Lattice constant a, by material and method

HfSn (P213)
- expt.: 5.594 Å (diffraction)
- calculated, GGA-PBEsol: 5.592 Å

K3GaF6 (Fm-3m)
- expt.: 8.665 Å (diffraction)
- expt.: 8.528 Å (cubic cryolite type, Rietveld refinement)
- calculated, GGA-PBEsol: 8.737 Å

KMgP (P4/nmm)
- expt.: 4.446 Å
- calculated, r²SCAN: 4.442 Å
- calculated, GGA-PBEsol: 4.42 Å

Gd3Au3Sb4 (I-43d)
- expt.: 9.864 Å (Au3Y3Sb4 type)
- calculated, PBE+U: 10.01 Å

CeRuSi3 (I4mm)
- expt.: 4.216 Å (single crystal, 300 K, single-crystal X-ray diffraction)
- expt.: 4.211 Å (tetragonal BaNiSn3 type, powder X-ray diffraction)
- calculated, r²SCAN: 4.173 Å

BaMgGe (P4/nmm)
- expt.: 4.64 Å (anti-PbFCl type)
- calculated, GGA-PBEsol: 4.633 Å
- calculated, r²SCAN: 4.675 Å
- calculated, GGA-PBE: 4.689 Å

γ-Nb5Si3
- expt.: 7.505 Å (Mn5Si3 type, Nowotny phase)
- expt.: 7.52 Å (D8_8)
- expt.: 7.53 Å (Mn5Si3 type, carbon-stabilised)
- calculated, GGA-PBEsol: 7.507 Å
- calculated, LDA: 7.47 Å
- calculated, GGA-PBE: 7.565 Å
- calculated, r²SCAN: 7.552 Å

spinel MgGa2O4 (Fd-3m)
- expt.: 8.28 Å (partly inverse spinel, inversion parameter 0.33)
- expt.: 8.286 Å (spinel, single crystal)
- expt.: 8.295 Å (spinel)
- calculated, HSE: 8.337 Å
- calculated, GGA-PBE: 8.457 Å
- calculated, LDA: 8.28 Å
- calculated, r²SCAN: 8.351 Å
- calculated, GGA-PBEsol: 8.365 Å